Computed values

- Rb4GeP4Se12 (Pca21): HSEsol volume 31 Å³ per atom [experiment: volume 30.18 Å³/atom (293 K, diffraction)]
- FeGe2 (I4/mcm): vdW-DF-cx lattice constant a 5.835 Å, lattice constant c 4.890 Å [experiment: a = 5.9, c = 4.94 Å (tetragonal)]